First-principles data

At the r²SCAN+rVV10 level, monoclinic C6H8K2O8 (P21/c) shows a shear modulus μ of 17.5 GPa, a Young's modulus of 44.0 GPa, a ν of 0.26, a density ρ of 2.12 g/cm³, a bulk modulus of elasticity of 27.9 GPa and an elastic anisotropy (universal index) of 0.83.

As measured, GaSe (P-6m2) has a bulk modulus of 28.6 GPa (the Reuss average, which is a lower bound, from measured elastic constants). As measured, GaSe (hexagonal, P63/mmc) has a density of 5.03 g/cm³. At the r²SCAN+rVV10 level, 4H-gallium(II) selenide shows a shear modulus μ of 19.8 GPa, a Young's modulus of 49.2 GPa, a ν of 0.24, a density ρ of 5.03 g/cm³, a bulk modulus of elasticity of 26.5 GPa and an elastic anisotropy (universal index) of 3.3.

According to r2SCAN, hexagonal Co6ZrSi4 (P-6m2) has a shear modulus μ of 118 GPa, a Young's modulus of 297 GPa, a ν of 0.26, a density ρ of 7.17 g/cm³, a bulk modulus of elasticity of 210 GPa and an elastic anisotropy (universal index) of 0.06.

At the r2SCAN level, monoclinic barium pernitride (C2/c) shows a shear modulus μ of 29.3 GPa, a Young's modulus of 75.0 GPa, a ν of 0.28, a density ρ of 4.93 g/cm³, a bulk modulus of elasticity of 56.0 GPa and an elastic anisotropy (universal index) of 2.4.

According to r²SCAN+rVV10, monoclinic C5H8N2O3 (P21) has a shear modulus μ of 7.5 GPa, a Young's modulus of 20.1 GPa, a ν of 0.33, a density ρ of 1.64 g/cm³, a bulk modulus of elasticity of 18.2 GPa and an elastic anisotropy (universal index) of 3.0.

According to r²SCAN+U, orthorhombic SnMnO4 (Cmmm) has a shear modulus μ of 110 GPa, a Young's modulus of 283 GPa, a ν of 0.29, a density ρ of 6.15 g/cm³, a bulk modulus of elasticity of 218 GPa and an elastic anisotropy (universal index) of 2.0.

At the r2SCAN level, BaMoCoP2 (I-4m2) shows a shear modulus μ of 40.2 GPa, a Young's modulus of 104 GPa, a ν of 0.30, a density ρ of 5.92 g/cm³, a bulk modulus of elasticity of 84.5 GPa and an elastic anisotropy (universal index) of 0.25.

Experimentally, AgTmSe2 (P212121) has a density of 7.35 g/cm³ (orthorhombic, AgErSe2 type, X-ray density). At the r2SCAN level, orthorhombic AgTmSe2 (P212121) shows a shear modulus μ of 25.4 GPa, a Young's modulus of 66.8 GPa, a ν of 0.31, a density ρ of 7.48 g/cm³, a bulk modulus of elasticity of 59.6 GPa and an elastic anisotropy (universal index) of 0.12.

At the r2SCAN level, tetragonal Zn2Rh4FeTi (P4/mmm) shows a shear modulus μ of 94.9 GPa, a Young's modulus of 248 GPa, a ν of 0.30, a density ρ of 9.91 g/cm³, a bulk modulus of elasticity of 211 GPa and an elastic anisotropy (universal index) of 0.23.

At the r²SCAN+rVV10 level, monoclinic Pt5RhBa12 (C2/m) shows a shear modulus μ of 6.4 GPa, a Young's modulus of 17.0 GPa, a ν of 0.32, a density ρ of 5.74 g/cm³, a bulk modulus of elasticity of 14.0 GPa and an elastic anisotropy (universal index) of 2.9.

At the r2SCAN level, monoclinic Be2K2Si3O9 (P21/c) shows a shear modulus μ of 50.0 GPa, a Young's modulus of 124 GPa, a ν of 0.24, a density ρ of 2.63 g/cm³, a bulk modulus of elasticity of 78.1 GPa and an elastic anisotropy (universal index) of 0.30.

According to r²SCAN+rVV10, monoclinic C12H8MnN4S2 (C2/c) has a shear modulus μ of 6.7 GPa, a Young's modulus of 17.3 GPa, a ν of 0.29, a density ρ of 1.73 g/cm³, a bulk modulus of elasticity of 11.8 GPa and an elastic anisotropy (universal index) of 2.2.

At the r2SCAN level, K3Si(NO3)F6 (P63/mmc) shows a shear modulus μ of 14.1 GPa, a Young's modulus of 35.8 GPa, a ν of 0.27, a density ρ of 2.76 g/cm³, a bulk modulus of elasticity of 25.8 GPa and an elastic anisotropy (universal index) of 0.55.

According to r2SCAN, FeCoAlSi (F-43m) has a shear modulus μ of 137 GPa, a Young's modulus of 339 GPa, a ν of 0.24, a density ρ of 6.60 g/cm³, a bulk modulus of elasticity of 215 GPa and an elastic anisotropy (universal index) of 0.17.

At the r2SCAN level, orthorhombic Zn2Cu3Ba (Cmcm) shows a shear modulus μ of 26.0 GPa, a Young's modulus of 69.1 GPa, a ν of 0.33, a density ρ of 6.98 g/cm³, a bulk modulus of elasticity of 66.6 GPa and an elastic anisotropy (universal index) of 0.54.

According to r2SCAN, hexagonal Ru3Zr3Ge2Si (P-62m) has a shear modulus μ of 103 GPa, a Young's modulus of 262 GPa, a ν of 0.28, a density ρ of 8.52 g/cm³, a bulk modulus of elasticity of 195 GPa and an elastic anisotropy (universal index) of 0.10.

At the r2SCAN level, tetragonal Rh2ZrY (P4/mmm) shows a shear modulus μ of 37.9 GPa, a Young's modulus of 104 GPa, a ν of 0.37, a density ρ of 8.47 g/cm³, a bulk modulus of elasticity of 137 GPa and an elastic anisotropy (universal index) of 0.01.

At the r2SCAN level, cubic Bi12O20P (I23) shows a shear modulus μ of 29.3 GPa, a Young's modulus of 75.1 GPa, a ν of 0.28, a density ρ of 8.89 g/cm³, a bulk modulus of elasticity of 57.0 GPa and an elastic anisotropy (universal index) of 0.20.

At the r2SCAN level, tetragonal AlPt5Sc (P4/mmm) shows a shear modulus μ of 83.2 GPa, a Young's modulus of 219 GPa, a ν of 0.32, a density ρ of 15.5 g/cm³, a bulk modulus of elasticity of 197 GPa and an elastic anisotropy (universal index) of 0.43.

At the r2SCAN level, AgBiPtS3 (P212121) shows a shear modulus μ of 16.5 GPa, a Young's modulus of 43.8 GPa, a ν of 0.33, a density ρ of 7.68 g/cm³, a bulk modulus of elasticity of 39.2 GPa and an elastic anisotropy (universal index) of 1.6.

According to r²SCAN+U, monoclinic VBa2O4 (P21/c) has a shear modulus μ of 32.8 GPa, a Young's modulus of 85.0 GPa, a ν of 0.29, a density ρ of 5.33 g/cm³, a bulk modulus of elasticity of 67.4 GPa and an elastic anisotropy (universal index) of 0.36.

According to r2SCAN, monoclinic Zn4PdNi (C2/m) has a shear modulus μ of 44.0 GPa, a Young's modulus of 119 GPa, a ν of 0.36, a density ρ of 9.00 g/cm³, a bulk modulus of elasticity of 140 GPa and an elastic anisotropy (universal index) of 2.8.

According to r2SCAN, NdOsO4 (Pna21) has a shear modulus μ of 75.5 GPa, a Young's modulus of 198 GPa, a ν of 0.31, a density ρ of 8.54 g/cm³, a bulk modulus of elasticity of 172 GPa and an elastic anisotropy (universal index) of 0.59.

According to r²SCAN+rVV10, BiPaS4 (C2/m) has a shear modulus μ of 17.1 GPa, a Young's modulus of 43.4 GPa, a ν of 0.27, a density ρ of 5.77 g/cm³, a bulk modulus of elasticity of 22.8 GPa and an elastic anisotropy (universal index) of 5.7.

Experiment gives Lu2Te3 (Fddd) a density of 7.8 g/cm³ (orthorhombic, 298 K). At the r²SCAN+rVV10 level, Lu2Te3 (Fddd) shows a shear modulus μ of 27.0 GPa, a Young's modulus of 65.6 GPa, a ν of 0.22, a density ρ of 7.49 g/cm³, a bulk modulus of elasticity of 38.5 GPa and an elastic anisotropy (universal index) of 0.21.

Experimentally, MgSe (Fm-3m) has a bulk modulus of 62.8 GPa (powder, energy-dispersive X-ray diffraction under pressure). Experimentally, MgSe (rock salt, Fm-3m) has a density of 4.21 g/cm³. At the r²SCAN+rVV10 level, MgSe (R3m) shows a shear modulus μ of 16.9 GPa, a Young's modulus of 45.8 GPa, a ν of 0.35, a density ρ of 3.29 g/cm³, a bulk modulus of elasticity of 50.8 GPa and an elastic anisotropy (universal index) of 0.25.

At the r2SCAN level, hexagonal Au2Mg3Sr (P6/mmm) shows a shear modulus μ of 23.5 GPa, a Young's modulus of 61.8 GPa, a ν of 0.32, a density ρ of 6.63 g/cm³, a bulk modulus of elasticity of 55.4 GPa and an elastic anisotropy (universal index) of 0.18.

At the r²SCAN+U level, BaMnSi3O9 (P-6c2) shows a shear modulus μ of 67.7 GPa, a Young's modulus of 173 GPa, a ν of 0.28, a density ρ of 3.86 g/cm³, a bulk modulus of elasticity of 130 GPa and an elastic anisotropy (universal index) of 0.01.

At the r2SCAN level, Sr2SnGe (P21/m) shows a shear modulus μ of 26.6 GPa, a Young's modulus of 65.0 GPa, a ν of 0.22, a density ρ of 4.78 g/cm³, a bulk modulus of elasticity of 38.8 GPa and an elastic anisotropy (universal index) of 0.20.

At the r2SCAN level, tetragonal Mg2LaSr (P4/mmm) shows a shear modulus μ of 18.5 GPa, a Young's modulus of 45.1 GPa, a ν of 0.22, a density ρ of 3.36 g/cm³, a bulk modulus of elasticity of 26.6 GPa and an elastic anisotropy (universal index) of 1.6.

At the r²SCAN+U level, orthorhombic MnSbO4 (Pbcn) shows a shear modulus μ of 72.0 GPa, a Young's modulus of 189 GPa, a ν of 0.31, a density ρ of 5.98 g/cm³, a bulk modulus of elasticity of 167 GPa and an elastic anisotropy (universal index) of 0.53.

According to r2SCAN, Ti4Mo3Rh (Pmmm) has a shear modulus μ of 40.1 GPa, a Young's modulus of 112 GPa, a ν of 0.40, a density ρ of 7.86 g/cm³, a bulk modulus of elasticity of 188 GPa and an elastic anisotropy (universal index) of 0.94.